First-principles data

According to r²SCAN, the point defect $\mathrm{Al_{Ti}}$ in a sheet of ZrTi$_3$Se$_8$ (1 in every 9 substituted) has a calculated energy of the lowest unoccupied state relative to the highest occupied state of 0.000 eV.
According to LDA (VWN), a neutral Pt vacancy (site 4 of 5) in WPt14Pd (P4/mmm) (32-atom cell) has an electronic density of states near the Fermi level (within about 0.4 eV) of 1.177 states/eV per atom.
At the r²SCAN level, AgGaS$_2$(100) (#31) (5.8 Å thick) shows a calculated energy gap of 2.01 eV. When bulk AgGaS2 (I-42d) is measured, the band gap is 2.73 eV (direct).
According to PET-OMat-S (machine-learned potential), Fe$_2$Ni (#63) has a Voigt–Reuss–Hill shear modulus of 52.19 GPa, a Young's modulus (Voigt–Reuss–Hill average) of 140.7 GPa, an isotropic Poisson ratio (VRH) of 0.348, a speed of sound (longitudinal, polycrystalline) of 5.215 km/s, a v$_t$ (polycrystal) of 2.517 km/s and an elastic Debye temperature θ$_D$ of 373.7 K. As measured, Fe2Ni (alloy, Fm-3m) has a Debye temperature of 372.7 K (from elastic constants, from ultrasonic elastic constants at 298 K).
At the HISS level, wolframite-type MgMoO$_4$(110) (3.6 Å thick) shows an electron affinity of 2.71 eV.
At the r²SCAN+rVV10 level, Ru substituting for Zn in ZnO (F-43m) (1 in 16) (remark: doubtful: the moment doesn't fit the electron count, so bands are partly filled on this k-mesh) shows a total magnetization of the cell of 4.406 Bohr magnetons and a max. atomic spin moment m$_s$ of 2.852 Bohr magnetons.
According to DFT-LDA, the neutral point defect $\mathrm{P_{S}}$ in Zr$_4$P$_3$S (#166) (32 atoms per supercell) has an electronic density of states near the Fermi level (within about 0.4 eV) of 0.450 states/eV per atom.
At the HSE level, the point defect $\mathrm{Bi_{Mg}}$ (site 1 of 3) in β-Mg$_2$SiO$_4$ (1 in every 8 substituted) shows a calculated largest eigenvalue gap in the neighborhood of the Fermi level of 2.090 eV, a calculated energy of the lowest unoccupied state relative to the highest occupied state of 1.666 eV, a total magnetization of the cell of 1 Bohr magnetons and a max. atomic spin moment m$_s$ of 0.185 Bohr magnetons. When undoped Mg2SiO4 (forsterite, Pnma) is measured, the band gap is 8.8 eV.